At the r²SCAN level, a Cl-for-S substitution (Cl_S) in Cu₃BaS₃ (R3̄) (site fraction 1/12) (remark: doubtful: the average over energy may be far from the value at the Fermi level itself, and can even change the other way) shows an average DOS within approximately ±0.4 eV of the Fermi level of 0.501 states/eV per atom.

According to GGA-PBEsol, InMnV₆ (Pm3̄) has an average DOS within approximately ±0.4 eV of the Fermi level of 0.968 states/eV per atom.

At the r²SCAN level, the HfS(1 1 0) surface (I4₁md) (t_film = 17.9 Å) shows an electron affinity χ of 2.77 eV.

At the r2SCAN+rVV10 level, a vanadium-for-Mo substitution (next to 2 S and 4 Te) in Mo₃TiS₂Te₆ (Pm) (site fraction 1/6) (remark: doubtful: it includes the strain energy of another functional's geometry) shows a substitution energy of -0.13 eV.

According to HSE12s+SOC, the AuScBa(1 0 0) surface (P4/nmm) (t_film = 7.2 Å) has a work function Φ of 2.50 eV.

According to vdW-DF2, a neutral Cr vacancy in V4Cr (R-3m) (35-atom cell) has an average DOS within approximately ±0.4 eV of the Fermi level of 1.335 states/eV per atom.

According to GGA-PBEsol, the Cd₃BeS₂Te₂(112̄0) surface (R3m) (t_film = 8.4 Å) has an IP of 5.60 eV.

According to LDA, ScY₂Ge₂ (P4/mbm) has an average DOS within approximately ±0.2 eV of the Fermi level of 0.798 states/eV per atom.

At the GAM level, the Yb₂OS₂(0 1 0) surface (P2₁/c) (t_film = 10.0 Å) (remark: 4f levels left out) shows an IP of 5.84 eV.

According to LDA, Ru substituting for Ge in L12 Ni3Ge (Pm-3m) (1 in 8) (remark: doubtful: it includes the strain energy of another functional's geometry) has a substitution energy of 2.65 eV.

According to GGA-PBEsol, Li substituting for Mo in TaMoN (P4/nmm) (12.5% Li) has an average DOS within approximately ±0.4 eV of the Fermi level of 0.359 states/eV per atom.

According to vdW-DF, an Ir-for-Nb substitution (Ir_Nb) in cubic double perovskite NbAlSr₂O₆ (site fraction 1/4) (remark: doubtful: it includes the strain energy of another functional's geometry) has a substitution energy of 8.25 eV.

According to r2SCAN+D4, a Te-for-I substitution (Te_I) in Cd₂P₃I (C2/c) (site fraction 1/6) has a calculated widest band gap in the vicinity of the Fermi level of 1.360 eV and a calculated HOMO-LUMO gap of 0.000 eV. In the lab, undoped Cd2P3I (C2/c) shows a band gap of 1.74 eV (powder).

According to PET-MAD-S 1.6 (machine-learned potential), the (11-20) surface of IrRhZn4Si2 (P-6m2) (6.0 Å film) (remark: doubtful: the cell's symmetry or starting geometry may have kept it from a lower structure) has a surface formation energy of 1.48 J/m².

According to SevenNet-l3i5 (machine-learned potential), the Nb₄TaCN₄(1 1 0) surface (I4mm) (t_film = 8.8 Å) has a surface formation energy of 1.09 J/m².

According to GGA-PBEsol, SnZn₂Au₈ (C2/m) has a lowest ω_opt(Γ) (< 0 if imaginary) of 32.57 1/cm.